First-principles data

| formula | space group | system | functional | remark | result | measured |
|---|---|---|---|---|---|---|
| Ta$_2$Se(001)/TaNi$_2$(001) interface, lattice match 2 | - | - | r2SCAN+rVV10 | - | work of separation (WoS) 1.32 J m⁻²; shortest distance across the interface 2.24 Å; work function difference (Ta$_2$Se minus TaNi$_2$) -1.52 eV | - |
| Co$_8$Si | I4/mmm, tetragonal | partner: Si(111), face: (3 0 1) | r²SCAN | - | W$_{adh}$ with Si(111) (DFT, r²SCAN) 3.12 J m⁻² | - |
| SiO$_2$(101) [P4$_1$2$_1$2] on a Mg$_2$NF(100) substrate | - | - | r2SCAN+rVV10 with HSE06 band edges | - | VBO (SiO$_2$ − Mg$_2$NF) -2.57 eV; CBO (SiO$_2$ − Mg$_2$NF) 1.32 eV | - |
| TiIr$_3$(100)/InP(100) interface | - | - | r2SCAN+rVV10 | - | shortest distance across the interface 2.30 Å | - |
| Cu(111) coating on HfC(001) (rock salt structure) | - | - | r2SCAN+rVV10 | - | interfacial cleavage energy 2.44 J m⁻²; min(W$_{sep}$, 2γ_metal) 2.44 J m⁻²; contact angle 71.6 °; separation between the metal and substrate slabs 2.15 Å | - |
| MgF$_2$(101) on a Pb$_2$O$_3$(10-2) substrate | - | - | r2SCAN+rVV10 with HSE06 band edges | - | VBO (MgF$_2$ − Pb$_2$O$_3$) -3.36 eV; CBO (MgF$_2$ − Pb$_2$O$_3$) 4.28 eV | - |
| BeS(110) on a ZnV$_2$O$_6$(201) substrate | - | - | r2SCAN+rVV10 with HSE06 band edges | - | VBO (BeS − ZnV$_2$O$_6$) 1.21 eV; CBO (BeS − ZnV$_2$O$_6$) 1.71 eV | - |
| Ca on InAlAs2(110) | - | - | r2SCAN with HSE06 band edges | this method failed a lab check: a barrier's change between two contacts on one III–V crystal; this method failed a lab check: a barrier's change between two nitrides or other such compounds on Si or Ge | electron Schottky barrier 0.134 eV; hole Schottky barrier 1.23 eV | - |
| Sb$_2$Te$_3$(0001)/InP(111)B interface | - | - | r2SCAN+rVV10 | - | work of separation (WoS) 0.432 J m⁻²; shortest distance across the interface 3.16 Å; interface dipole -0.450 eV | - |
| Cu$_2$CdSiTe$_4$(001)/BaO(100) interface | - | - | r2SCAN+rVV10 | - | work of separation (WoS) 0.689 J m⁻²; shortest distance across the interface 1.91 Å; interface dipole 2.18 eV | - |
| LaSe(100)/KNdS$_2$(10-14) interface | - | - | r2SCAN+rVV10 | - | shortest distance across the interface 2.90 Å; interface dipole -0.250 eV | - |
| CaC2-type BaO$_2$ | - | - | r²SCAN | - | cell volume per atom 17 A^3/atom | volume = 16.33 Å³/atom (diffraction) |
| 1L-PtTe$_2$/1L-In2Se3-tet | - | - | r2SCAN+rVV10 | - | interlayer binding energy 13.3 meV Å⁻²; separation between the two sheets 3.61 Å; interface dipole -0.0126 eV | - |
| monolayer WSe2 on NbS2 | - | - | r2SCAN+rVV10 with HSE06 band edges | this method failed a lab check: a barrier's change between two contacts, against spectra | electron Schottky barrier 1.91 eV; hole Schottky barrier -0.157 eV | - |
| RbGeI$_3$(100)/Ge(110) interface, lattice match 3 | - | - | r2SCAN+rVV10 | - | work of separation (WoS) 0.728 J m⁻²; shortest distance across the interface 2.67 Å; interface dipole 0.876 eV | - |
| Au(111)/WSe$_2$(0001) interface | - | - | r2SCAN+rVV10 | this method failed a lab check: work of separation | work of separation (WoS) 0.649 J m⁻² | - |
| perovskite GdGaO$_3$ | - | - | r²SCAN | - | bulk modulus B$_0$ 196 GPa | - |
| CoSi2 on Si(001) | - | - | r2SCAN with HSE06 band edges | this method failed a lab check: a barrier's change between two nitrides or other such compounds on Si or Ge | electron Schottky barrier 0.614 eV; hole Schottky barrier 0.505 eV | CoSi2 on Si: Schottky barrier for electrons = 0.61 eV (n-type Si), Schottky barrier for holes = 0.46 eV (film, p-type Si, epitaxial CoSi2) |
| 1L-YOI/1L-HfS$_3$ | - | - | r2SCAN+rVV10 with HSE06 band edges | - | CBO (YOI − HfS$_3$) 2.22 eV | - |
| Ir(111)/Pt$_2$Ge$_3$(100) interface | - | - | r2SCAN+rVV10 | - | work of separation (WoS) 3.42 J m⁻²; shortest distance across the interface 2.36 Å; work function difference (Ir minus Pt$_2$Ge$_3$) 0.798 eV | - |
| 1L-BiClTe/1L-ZrS$_3$ | - | - | HSE06 with r2SCAN's spin-orbit shift | - | calculated band gap of ZrS$_3$ 2.01 eV; calculated band gap of BiClTe 1.54 eV | - |
| Mg(0001)/cubic GeTe(111) interface | - | - | r2SCAN+rVV10 | this method failed a lab check: work of separation | work of separation (WoS) 0.761 J m⁻² | - |
| NdAlO$_3$(10-11)/rhombohedral Al$_2$O$_3$(01-12) interface, lattice match 2 | - | - | r2SCAN+rVV10 | - | work of separation (WoS) 1.87 J m⁻²; shortest distance across the interface 1.83 Å; interface dipole -2.01 eV | - |
| Ni$_2$Si(101)/Ag$_2$O(110) interface | - | - | r2SCAN+rVV10 | this method failed a lab check: work of separation | work of separation (WoS) 2.72 J m⁻² | - |